DFT results

When Pd4In3Sn2Sb (space group P3m1) is calculated with SevenNet-l3i5 (machine-learned potential), the elastic constant C44 is 18.08 GPa, the Poisson's ratio (Hill average) is 0.420, the longitudinal speed of sound in a polycrystal is 3.403 km/s, the transverse speed of sound in a polycrystal is 1.261 km/s and the elastic Debye temperature is 152.0 K.

When Pb2CdS3 (space group Amm2) is calculated with SevenNet-0 (machine-learned potential), the formation energy is -0.46 eV/atom.

When Eu3ScPt4 (space group P4/mmm) is calculated with DFT (PBEsol), the density is 12.93 g/cm³, the mean distance to the nearest neighbour is 2.942 Å, the lattice constant a is 3.410 Å, the lattice constant c is 14.15 Å and the mean distance from the Eu site to its 14 nearest neighbours is 3.230 Å.

When Ta5Ga6 (space group Cmmm) is calculated with DFT (PBEsol), the calculated band gap is 0.00 eV.

When Sn4SSe3 (space group P4/mmm) is calculated with DFT (PBEsol), the calculated band gap is 0.00 eV. In experiments on Sn4SSe3 (alloy, Pnma), the band gap is 0.94 eV (300 K).

We ran GFN1-xTB (tight binding) on GeSiC (space group P-3m1) and found that its density of states within about 0.2 eV of the Fermi level is 0.232 states/eV per atom.

We ran HSE12s on LaHfNbO6 (space group P312) (remark: doubtful) and found that its hole mass (harmonic mean over directions) is 1.929 m_e.

When wurtzite ZnTe (space group P63mc) is calculated with DFT-LDA, the volume is 26.7 Å³/atom. When it is measured, the volume is 27.59 Å³/atom (diffraction).